Within PBEsol, Na2MgP (P4/nmm, No. 129) is found to have a volume of 24.9 Å³/atom.
Within r2SCAN, MoTcAl2Si2 (P4mm, No. 99) is found to have a volume of 13.8 Å³/atom.
YAlN2 (I-42d) was studied in r2SCAN, where its volume equals 12.8 Å³/atom.
Ta2Te (P4/nmm, No. 129) was studied in optB86b-vdW, where its volume equals 21.5 Å³/atom.
Within r2SCAN+U, Tl2NiMnO6 (R-3) is found to have a volume of 11.1 Å³/atom.
Ir2ZnAl (P4/mmm) was studied in r2SCAN, where its volume equals 13.4 Å³/atom.
Within r2SCAN, Na2PdSe2 (Cmc2_1, No. 36) is found to have a volume of 22.5 Å³/atom.
Experimentally, Ni3TeO6 (R3) has a volume of 10.37 Å³/atom (292 K, diffraction). Ni3TeO6 (R3, No. 146) was studied in r2SCAN, where its volume equals 10.3 Å³/atom.
Within r2SCAN, Ti6RuPb2 (P-62m) is found to have a volume of 18.5 Å³/atom.
Within r2SCAN+rVV10, ScOI (P4/nmm) is found to have a volume of 20.8 Å³/atom.
Within r2SCAN+rVV10, ScZrTc (I4mm, No. 107) is found to have a volume of 19.8 Å³/atom.
Within r2SCAN, NaScRuH6 (F-43m, No. 216) is found to have a volume of 8.5 Å³/atom.